Calculated properties

When BaTa2As2O11 in R-3m, no. 166 is calculated with r2SCAN meta-GGA, the lowest q = 0 optical phonon frequency ν_opt (minus sign if imaginary) is -82.47 cm-1, the mean electronic dielectric constant ε_∞ is 3.595, the long-wavelength index of refraction (isotropic average) is 1.896 and the birefringence Δn (n_e − n_o) is -0.083. When AuCu in Pmma, no. 51 is calculated with MACE-MPA-0 (machine-learned potential), the structural energy difference relative to the I41/amd form is -14.39 meV atom⁻¹. When TaPt2S3Te3 in Cm is calculated with rVV10, the volume is 23.8 Å3/atom. When CaRuNiSi2 in I-4m2 is calculated with HSE06 hybrid DFT, the volume is 15.8 Å3/atom. We ran DFT-LDA on V3Mo in Fm-3m and found that its bulk elastic modulus is 231 GPa. We ran DFT-LDA on CaInF6 in Fm-3m and found that its Hill-averaged Poisson ratio is 0.394. When Sr2Ru4Ge2AsP in Amm2, no. 38 (+2% biaxial strain parallel to (100), zero out-of-plane strain) is calculated with r2SCAN meta-GGA, the strain energy E_s is 9.239 meV atom⁻¹ and the mean in-plane normal stress in the tension-positive convention is 3.719 GPa. When BaMgTe2 in R3m, no. 160 is calculated with rSCAN, the calculated minimum direct band gap is 2.050 eV. We ran OFR2 on BaSr3Pt2I2 in Pm and found that its average DOS within approximately ±0.4 eV of the Fermi level is 0.435 states/eV per atom. We ran MACE-MPA-0 (machine-learned potential) on scheelite-type YAsO4 in I41/a, no. 88 and found that its bulk elastic modulus is 143 GPa. Measurements on YAsO4 (I41/a) find a bulk modulus of 149 GPa (powder, 295 K, synchrotron XRD in a diamond-anvil cell). When Sc6NiRu2Ir3 in C2/m, no. 12 (under uniaxial strain of +2% in the [010] direction) is calculated with DFT (PBEsol), the volume is 16.1 Å3/atom. When CsNaLi4AsP in Pmm2, no. 25 is calculated with HSE06 hybrid DFT (remark: without LO-TO splitting), the highest optical phonon frequency at Γ is 469 cm-1. We ran r2SCAN meta-GGA on YInSe2 in R-3m, no. 166 and found that its lattice parameter along the a axis is 4.137 Å, its cell parameter along the c axis is 23.16 Å, its density is 5.249 g/cc, its mean NN distance is 2.979 Å and its average bond length from Y to its 6 closest atoms is 2.878 Å. We ran DFT (PBEsol) on Lu2TaNbO8 in I-4, no. 82 and found that its mean electronic dielectric constant ε_∞ is 4.921, its long-wavelength index of refraction (isotropic average) is 2.218 and its birefringence Δn (n_e − n_o) is -0.069. When W5MoAl2 in P-4m2 is calculated with EAM (force field), the volume is 16.7 Å3/atom. We ran MACE-MPA-0 (machine-learned potential) on InAl3P3As in Pmm2, no. 25 (at a pressure of 1.5 GPa) and found that its volume is 22.3 Å3/atom. When NbVSi in P4/nmm, no. 129 is calculated with PBEsol+SOC, the average DOS within approximately ±0.2 eV of the Fermi level is 0.539 states/eV per atom. When Ga3AlN3P in R3m, no. 160 is calculated with DFT (PBEsol), the polycrystalline shear modulus in the Voigt-Reuss-Hill approximation is 81.75 GPa, the Young's modulus E in the Hill approximation is 207.3 GPa, the elastic stiffness coefficient c11 is 280.0 GPa, the elastic stiffness coefficient c12 is 96.06 GPa and the elastic stiffness coefficient c13 is 73.52 GPa. We ran DFT (PBEsol) on IrNi in P4/mmm, no. 123 and found that its ρ_0λ within the basal plane is 4.606 10⁻¹⁶ Ω m² and its ρ_0 × λ (∥ c) is 5.175 10⁻¹⁶ Ω m². We ran r2SCAN meta-GGA on BaIrF6 in R-3m, no. 166 (-0.75% (11-20) biaxial strain) (remark: doubtful: the cells may be in different spin or electronic states, so their differences needn't come from the stated change; without LO-TO splitting) and found that its highest optical phonon frequency at Γ is 623 cm-1. We ran PET-OMat-S (machine-learned potential) on RbKCa2P2 in P4mm, no. 99 and found that its bulk elastic modulus is 23 GPa. We ran HSE06 hybrid DFT on PtGe2 in Pnnm, no. 58 and found that its volume is 17.5 Å3/atom. As measured, it has a volume of 17.39 Å³/atom (diffraction). When Cd5S3Te2 in I-4m2, no. 119 is calculated with r2SCAN meta-GGA, the lattice parameter along the a axis is 4.383 Å, the cell parameter along the c axis is 30.19 Å, the density is 5.231 g/cc and the mean NN distance is 2.642 Å. We ran DFT-LDA on Ta3Au in Cmmm, no. 65 and found that its volume is 17.0 Å3/atom. When Ta3Au (Pm-3n) is measured, the volume is 17.78 Å³/atom (diffraction).